First-principles data

[r²SCAN] MgCd3Zn2Se6 in Cm: hole effective mass mh* harmonically averaged over directions = 0.357 m_e
[SCAN+rVV10] Au in Im-3m: average volume per atom = 16.9 Å^3/atom [expt.: Au (Fm-3m): volume 16.88 Å³/atom (293 K, diffraction)]